Calculated properties

Q: What does LDA give for NaCl-type sodium hydride (+2.4% strain along [001], no Poisson relaxation) (remark: doubtful)?
A: The hole mass (harmonic mean over directions) is 1.354 m_e.

Task: estimate the PBEsol result for a 2D slab of germanium(IV) selenide.
Answer: work function 5.72 eV

Task: estimate the PET-OMAD-S (machine-learned potential) result for tetragonal GeScSbS₄ (space group I4̄m2, #119).
Answer: energy of formation -0.79 eV per atom

Task: estimate the PBEsol+D3 result for monoclinic antimony(III) oxide fluoride (space group P2₁/c, #14).
Answer: energy relative to the Pnma structure 0.66 meV/atom

Task: estimate the r2SCAN result for Mg4V2O9 (space group P-3c1) (remark: doubtful: it includes the strain energy of another functional's geometry).
Answer: energy of formation -2.78 eV per atom

Q: What does r2SCAN give for Ga2AlN3 (space group P3m1) (+2% biaxial strain in the (0001) plane)?
A: The theoretical smallest direct gap is 2.693 eV.
Experiment gives Ga2AlN3 (alloy, P63mc) a band gap of 4.09 eV (film, photoluminescence peak).

Task: estimate the HSE06@PBE result for hexagonal tripotassium antimonide (space group P6₃/mmc, #194) (P = 4 GPa).
Answer: theoretical band gap 1.37 eV
Experimentally, K3Sb (hexagonal, Na3As type, P63/mmc) has a band gap of 1.1 eV (n-type).

Q: What does PBEsol give for tetragonal Sr₂H₂ClBr (space group P4mm, #99)?
A: The hole mass (harmonic mean over directions) is 0.789 m_e, the shear modulus (Hill average) is 22.81 GPa, the Young's modulus (Hill average) is 57.41 GPa, the elastic constant C11 is 78.07 GPa and the elastic constant C12 is 22.71 GPa.

Task: estimate the r2SCAN result for monoclinic TaSiC₂ (space group Pm, #6).
Answer: volume 12.3 Å³ per atom

Q: What does rev-vdW-DF2 give for monoclinic In₂AlSb₃ (space group Cm, #8) (Cm atomic arrangement with 39% mixed pairs)?
A: The theoretical band gap is 0.00 eV.

Q: What does PBEsol give for SnTi2O6 (space group C2)?
A: The density is 3.053 g/cm³, the mean distance to the nearest neighbour is 1.819 Å, the lattice constant a is 9.859 Å, the lattice constant b is 5.560 Å, the lattice constant c is 6.161 Å and the β of the conventional cell is 90.68 °.

Task: estimate the PBEsol+D3(BJ) result for rhombohedral ordered Mg₀.₅Zn₀.₅O (space group R3̄m, #166) (remark: doubtful: it includes the strain energy of another functional's geometry).
Answer: energy of formation -2.15 eV per atom